NbNiSi in F-43m, cubic was studied in WC, where its computed electronic band gap equals 0.0 eV.
Within PW91, a 2D slab of ZrSeTe in P3m1, trigonal (1-layer-thick film) is found to have a computed electronic band gap of 0.0 eV.
Within GGA-PBEsol, Al4P3As(11-20) surface in R3m, rhombohedral (slab thickness = 3.9 Å) is found to have a computed electronic band gap of 2.1 eV.
Measurements on WMoS2Se2 (alloy, P63/mmc) find an optical gap of 1.74 eV (nanostructure, UV-Vis absorbance). A 2D slab of WMoS2Se2 in Pm, monoclinic (thickness of 2 layers) was studied in DFT-LDA, where its computed electronic band gap equals 0.9 eV.
Within HSE06 hybrid DFT, a 2D slab of TlGaGe2Te2 in R3m, rhombohedral (1-layer-thick film) is found to have a computed electronic band gap of 0.4 eV.
In experiments on BiInSe3 (alloy, R-3m), the band gap is 0.85 eV (film, optical). BiInSe3 in R3m, rhombohedral was studied in DFT-LDA, where its computed electronic band gap equals 0.6 eV.
In the lab, Al0.5In0.5P (alloy, F-43m) shows a smallest direct gap of 2.69 eV (film, 5 K). Within HSE06@PBE, CuPt-ordered InAlP2 is found to have a computed electronic band gap of 2.1 eV.
The (11-20) surface of MgCd2O3 in P3m1 (7.0 Å film) was studied in GGA-PBE, where its computed electronic band gap equals 1.1 eV.